DFT results

In the lab, Ni2CuAl (alloy, Pm-3m) shows a formation enthalpy of -155.6 kJ/mol, or -0.4032 eV/atom (high-temperature direct reaction calorimetry). At the HSE06 level, Ni2CuAl (No. 47) (remark: doubtful: it includes the strain energy of another functional's geometry) shows a ΔEf of -0.37 eV/atom.

At the PBEsol level, Nb4Ru (C2/m) shows a ΔEf of -0.13 eV/atom.

At the PET-OMat-S (machine-learned potential) level, Ba2Y2AgAuTe6 (No. 38) shows a ΔEf of -1.26 eV/atom.

According to PBEsol, Pt2Ga2Al (No. 164) has a ΔEf of -0.74 eV/atom.

According to HSE06, Ti2Ni3 (No. 63) (remark: doubtful: it includes the strain energy of another functional's geometry) has a ΔEf of -0.40 eV/atom.

According to AM05, Tl3SeF (No. 11) (remark: doubtful: it includes the strain energy of another functional's geometry) has a ΔEf of -0.87 eV/atom.

At the r²SCAN level, Ni2In3Au5Ag2 (No. 44) shows a ΔEf of -0.09 eV/atom.

According to r²SCAN+rVV10, Sc2PdCu2 (No. 127) has a ΔEf of -0.42 eV/atom.